{"compound": "RhNiP", "space_group": "P4/nmm", "system": "Al atom occupying a Ni lattice site (AlNi), 1 in 8", "method": "mTASK", "DOS near EF (about ±0.4 eV) [states/eV per atom]": 0.291}
{"compound": "AuPO4", "space_group": "I-4", "method": "DFT (r2SCAN)", "atomic volume [Å3/atom]": 12.5}
{"compound": "YScVAsO8", "space_group": "I-4m2", "method": "hybrid DFT (HSE06)", "formation energy from the elements [eV/atom]": -2.78}
{"compound": "Mg3SiO", "space_group": "Imma", "method": "revTPSS", "computed band gap Eg [eV]": 0.00}
{"compound": "Ba4SrAu", "space_group": "P2_1/m", "method": "DFT-PBEsol", "computed electronic gap between occupied and empty levels [eV]": 0.000}
{"compound": "Mn3GaN", "space_group": "Pm-3m", "system": "In atom occupying a Ga lattice site (InGa), 1 in 7", "method": "PBEsol+DMFT", "largest long-lived d-shell local moment in the paramagnetic state [μ_B]": 1.422, "highest instantaneous on-site magnetic moment of the d electrons [μ_B]": 2.380}
{"compound": "BaMg2Si2", "space_group": "I4/mmm", "system": "(100) surface, 9.2 Å film", "method": "hybrid DFT (HSE06)", "remark": "doubtful: it includes the strain energy of another functional's geometry", "surface energy [J/m^2]": 0.92}
{"compound": "delafossite CuAlO2", "space_group": "R-3m", "method": "PET-OMat-S (machine-learned potential)", "atomic volume [Å3/atom]": 10.2, "observed": "volume = 10.04 Å³/atom (diffraction)"}